Simulation summary

| crystal | symmetry | system | method | result | experiment |
|---|---|---|---|---|---|
| Ni3C | R-3c | Mn substituting for Ni, 1 in 24 | GGA-PBEsol | lattice parameter a 4.532 angstrom; lattice parameter c 12.83 angstrom; average of the 2 shortest interatomic distances from the doping site 1.873 angstrom; relative variation of the volume per atom 0.354 % | - |
| gallium aluminum phosphide GaAlP2 | R3m | Ge on the Al site (Ge_Al), 25% Ge doping | GGA-PBE | lattice parameter a 3.910 angstrom; lattice parameter c 19.07 angstrom; average of the 4 shortest interatomic distances from the doping site 2.431 angstrom; relative variation of the volume per atom 0.799 % | - |
| In3N2As | P6_3mc | - | GGA-PBE | lattice parameter a 3.772 angstrom; lattice parameter c 19.32 angstrom | - |
| PbSnO2 | P4/nmm | N substituting for O (next to 4 Pb), under +1.6% of biaxial strain in the (001) plane, 6.25% N | PBE+D3(BJ) | lattice parameter a 3.994 angstrom; lattice parameter c 9.618 angstrom; average of the 4 shortest interatomic distances from the doping site 2.296 angstrom; relative variation of the volume per atom -0.444 % | - |
| tetragonal WSi2 | - | Ga on the Si site (Ga_Si), 25% Ga-doped, under -0.5% (001) epitaxial strain | GGA-PBEsol | lattice parameter a 3.188 angstrom; lattice parameter c 8.043 angstrom; average of the 10 shortest interatomic distances from the doping site 2.640 angstrom; relative variation of the volume per atom 2.653 % | - |
| chalcopyrite CuBS2 | - | - | GGA-PBEsol | lattice parameter a 4.956 angstrom; lattice parameter c 9.017 angstrom; volumetric mass density 4.153 g cm⁻³; mean distance to the closest neighbouring atom 2.017 angstrom; shortest interatomic distance 1.940 angstrom | a = 5.044, c = 8.947 Å (powder X-ray diffraction) |
| marcasite FeTe2 | Pnnm | Bi substituting for Te, 1 in 16 | r²SCAN | lattice parameter a 5.297 angstrom; unit cell dimension b 6.260 angstrom; lattice parameter c 3.848 angstrom; average of the 3 shortest interatomic distances from the doping site 2.637 angstrom; relative variation of the volume per atom 0.339 % | - |
| MoCrC2 | P-3m1 | - | GGA-PBEsol | lattice parameter a 2.805 angstrom; lattice parameter c 5.431 angstrom; volumetric mass density 7.716 g cm⁻³; mean distance to the closest neighbouring atom 2.083 angstrom; shortest interatomic distance 2.050 angstrom | - |